compound	space group	case	lab value	theory	remark	result
CsLi2BiBr6	R-3	-	-	MS1	doubtful: it includes the strain energy of another functional's geometry	formation energy from the elements -1.4 eV/atom
ordered Ga0.2In0.8P0.4As0.6	I-4m2	-	-	PET-MAD-S 1.6 (machine-learned potential)	-	elastic stiffness c44 41.43 GPa; Poisson's ratio (Voigt–Reuss–Hill average) 0.283; empirical Vickers hardness estimate 4.694 GPa; polycrystalline longitudinal sound velocity 4.447 km s⁻¹; aggregate shear-wave velocity VS 2.447 km s⁻¹; elastic-constant Debye temperature TD 273.8 K
TiAg2In	P2/m	in the unit cell of ZrAg2In	-	LDA	-	DOS within ~0.2 eV of EF 0.719 states/eV per atom; mean Fermi speed 3.437 10⁵ m/s
Rb2ThAu2S4	C2/m	-	-	r2SCAN	doubtful	average high-frequency dielectric constant 5.617; orientationally averaged refractive index in the long-wavelength limit 2.370
BaCdO2	P3121	-	-	WC	-	electron band mass 0.39 m_0
CaZnAl	P-62m	-	-	r2SCAN	-	crystallographic density Dx 3.461 g/cm^3; mean nearest-neighbour (NN) spacing 2.833 angstrom; a-axis lattice constant 7.272 angstrom; unit-cell parameter c 4.162 angstrom; Zn-site bond length averaged over the 9 nearest neighbours 2.910 angstrom
Cd2Ge2BiAs3	C2	-	-	PBEsol	-	lowest optical-branch frequency at the BZ center (negative for an imaginary mode) 30.40 cm⁻¹
CuAl2-type AgIn2	-	-	volume 22.17 Å³/atom (diffraction)	r²SCAN+rVV10	-	volume per atom 22 Å³/atom
Cs6OTe2	Fm-3m	-	-	PBEsol	-	elastic stiffness c44 9.11 GPa; Poisson's ratio (Voigt–Reuss–Hill average) 0.230; polycrystalline longitudinal sound velocity 2.278 km s⁻¹; aggregate shear-wave velocity VS 1.350 km s⁻¹; elastic-constant Debye temperature TD 129.2 K
GeBiTe3	R-3	-	-	HSE06+D3(BJ)	-	calculated bandgap energy 0.6 eV
YZn2GaAl	Imm2	-	-	PBEsol	-	formation energy from the elements -0.5 eV/atom
NbMo2	P4/nmm	-	-	HSE06	-	calculated bandgap energy 0.0 eV
fluorite-type CoSi2	Fm-3m	-1% (111) biaxial strain	-	LDA	-	basal-plane resistivity scaling figure of merit (ρ0λ) 8.988 10⁻¹⁶ Ω m²; ρ × λ parallel to the c axis 9.234 10⁻¹⁶ Ω m²; ΔE vs. the undeformed cell 2.890 meV atom⁻¹; direction-averaged in-plane stress σip (positive for tension) -3.623 GPa
B19 MoRh	Pmma	-	-	r2SCAN	-	DOS within ~0.2 eV of EF 0.761 states/eV per atom; mean Fermi speed 5.218 10⁵ m/s
MgAu2Sn	P4/mmm	-	-	WC	doubtful	mean Fermi speed 11.40 10⁵ m/s
RbAuS	Cmcm	-	-	PBEsol	without LO-TO splitting	ω_max(Γ) 331 cm⁻¹
LaRhF6	R-3	-	-	SevenNet-l3i5 (machine-learned potential)	-	volume per atom 20 Å³/atom
TaZrMn4	F-43m	-	-	HSE06	doubtful	volume per atom 17 Å³/atom
Sr2Ag3In	Cm	-	-	PET-MAD-S 1.6 (machine-learned potential)	without LO-TO splitting	ω_max(Γ) 143 cm⁻¹
antifluorite Mg2Si	-	-	highest zone-centre phonon 266.9 cm⁻¹ (300 K, infrared-active TO mode)	PBEsol	without LO-TO splitting	ω_max(Γ) 282 cm⁻¹
NbIr2	I4/mmm	-	-	PET-OMat-S (machine-learned potential)	-	formation energy from the elements -0.2 eV/atom
MgNaN	Ama2	-	-	AM05	-	DOS within ~0.2 eV of EF 0.263 states/eV per atom
Y3AlO	Pm-3m	-	-	PBEsol	-	volume per atom 20 Å³/atom
Li2GeSe3	Imm2	-1% (001) biaxial strain	-	r2SCAN	without LO-TO splitting	ω_max(Γ) 369 cm⁻¹